First-principles data

When K2TaVO6 [No. 38] is calculated with PBE+U (remark: doubtful), the hole effective mass (harmonic mean over directions) is 1.553 m0.
We ran DFT-PBEsol on strontium titanate [No. 194] (under biaxial strain of +3.6% in the (0001) plane) and found that its atomic volume is 12.8 A^3/atom. In experiments on unstrained SrTiO3 (Pm-3m), the volume is 11.85 Å³/atom (diffraction).
When Hf3Nb3Al2C4 [No. 156] is calculated with DFT-r2SCAN, the atomic volume is 14.3 A^3/atom.
We ran DFT-PBEsol on a two-dimensional crystal of WPBr and found that its a is 3.203 Å, its average nearest-neighbour interatomic distance is 2.500 Å and its height difference Δz between the highest and lowest atoms is 3.436 Å.
We ran DFT-PBE on famatinite-type Cu3AsSe4 (+1.5% [100] uniaxial strain) and found that its electronic density of states near the Fermi level (within about 0.2 eV) is 0.392 states/eV per atom, its energy relative to the unstrained structure is 0.662 meV/atom and its tension-positive uniaxial stress is 0.639 GPa.
We ran HSE06@PBE on Ga2Al4As3Sb3 [Cm] and found that its calculated smallest direct gap is 0.998 eV.
When ordered NiGe0.625Si0.375 [No. 6] is calculated with SevenNet-0 (machine-learned potential), the lowest zone-center optical phonon frequency (negative if imaginary) is 56.24 cm-1.
We ran DFT (LDA) on tungsten triselenide [No. 221] and found that its electronic density of states near the Fermi level (within about 0.2 eV) is 0.669 states/eV per atom, its average Fermi velocity is 6.192 10⁵ m/s, its isotropic shear modulus μ (Hill approximation) is 33.01 GPa, its VRH Young's modulus is 88.14 GPa, its single-crystal elastic constant C11 is 200.9 GPa and its single-crystal elastic constant C12 is 33.22 GPa.
We ran DFT-PBE on a two-dimensional crystal of cadmium chloride (isotropic in-plane strain of +0.8%) and found that its energy relative to the unstrained structure is 0.676 meV/atom and its average in-plane stress (tensile positive) is 0.299 N/m.
When RbScPBr [No. 160] is calculated with DFT-PBE, the single-crystal elastic constant C33 is 61.05 GPa, the single-crystal elastic constant C44 is 14.84 GPa, the Poisson's ratio (Voigt–Reuss–Hill average) is 0.283, the longitudinal sound speed in the polycrystalline material is 3.955 km s⁻¹, the isotropic aggregate VS is 2.177 km s⁻¹ and the elastic-constant Debye temperature TD is 236.1 K.
When MoReSe4 [No. 160] is calculated with DFT (LDA), the electronic density of states near the Fermi level (within about 0.2 eV) is 0.675 states/eV per atom.
When Li2InSi [No. 194] (2 GPa) is calculated with PW91 (remark: doubtful), the electronic density of states near the Fermi level (within about 0.2 eV) is 0.460 states/eV per atom.
We ran MACE-MPA-0 (machine-learned potential) on galena (lead sulfide) and found that its atomic volume is 27.3 A^3/atom. In the lab, PbS (Fm-3m) shows a volume of 26.15 Å³/atom (diffraction).
We ran DFT-PBEsol on SnSi2CGe2 [No. 156] and found that its E_f is 0.26 eV atom⁻¹.
When VMn2Si12 [C2/c] is calculated with DFT-PBE, the largest local magnetic moment (spin contribution) is 0.610 μB.
We ran PET-OMAD-S (machine-learned potential) on InPO4 [Pnma] (-1.2% uniaxial strain along [010]) and found that its atomic volume is 12.4 A^3/atom. In the lab, unstrained InPO4 (Cmcm) shows a volume of 11.75 Å³/atom (diffraction).
When AuInS3 [C2/c] is calculated with DFT-PBEsol, the density is 6.312 g cm⁻³, the average nearest-neighbour interatomic distance is 2.397 Å, the a is 5.350 Å, the lattice constant b is 11.78 Å, the lattice parameter c is 7.205 Å and the angle β between the conventional lattice vectors a and c is 108.9 degrees.
We ran DFT-PBE on MgFe6Ga6 [No. 191] (remark: doubtful) and found that its magnetization M is 0.82 μ_B/atom.
We ran MACE-MPA-0+D3(BJ) (machine-learned potential) on BeCl2 [Ibam] (on the lattice of BeBr2) and found that its lowest zone-center optical phonon frequency (negative if imaginary) is 47.81 cm-1.
When ordered PbS0.5Se0.5 [No. 25] is calculated with WC (remark: doubtful), the atomic volume is 27.6 A^3/atom.
When In4AlP4As [Imm2] is calculated with DFT-PBEsol, the atomic volume is 24.8 A^3/atom.
We ran DFT-PBE on K2MgO2 [No. 71] and found that its lowest zone-center optical phonon frequency (negative if imaginary) is 80.68 cm-1.
When FeB-type YCu [Pnma] is calculated with DFT-PBEsol, the density is 6.109 g cm⁻³, the average nearest-neighbour interatomic distance is 2.712 Å, the a is 7.061 Å, the lattice constant b is 4.417 Å, the lattice parameter c is 5.315 Å and the average distance from the Cu site to its 2 nearest neighbors is 2.612 Å. As measured, it has a = 7.094 Å (neutron diffraction, on the paper's own axes).
We ran DFT-PBEsol on SnSi5C6 [No. 5] (10 GPa) and found that its atomic volume is 10.7 A^3/atom.
When ZrTa2C3 [No. 164] is calculated with LAK, the calculated E_gap is 0.00 eV.
We ran DFT-PBE on CsBiF6 [R-3] (-1% biaxial strain in the (0001) plane) and found that its lowest zone-center optical phonon frequency (negative if imaginary) is 47.95 cm-1, its mean high-frequency relative permittivity is 2.223, its direction-averaged n(0) is 1.491 and its birefringence (ne − no) is 0.007.
We ran DFT-r2SCAN on cubic barium zirconate and found that its E_f is -3.65 eV atom⁻¹. In the lab, it shows a formation enthalpy of -3.6886 eV/atom (298 K).
When gahnite (zinc aluminate) (under biaxial strain of -1.2% in the (001) plane) is calculated with DFT-PBEsol, the energy relative to the unstrained structure is 2.541 meV/atom and the avg. in-plane stress (+ = tension) is -3.442 GPa.
When NdTaO4 [P2/c] (+1% biaxial strain in the (010) plane) is calculated with PET-OMat-S (machine-learned potential), the energy relative to the unstrained structure is 2.455 meV/atom and the avg. in-plane stress (+ = tension) is 2.863 GPa.
When Zn4ZrBi2As2 [No. 123] is calculated with MACE-MPA-0 (machine-learned potential), the lowest zone-center optical phonon frequency (negative if imaginary) is 21.23 cm-1.
We ran r2SCAN+D3(BJ) on SrMg [Pm-3m] and found that its atomic volume is 36.2 A^3/atom.
When Y3Si6N11 [P4bm] (-1.5% biaxial strain in the (110) plane) is calculated with DFT-PBEsol, the conduction-band effective mass is 1.93 m0.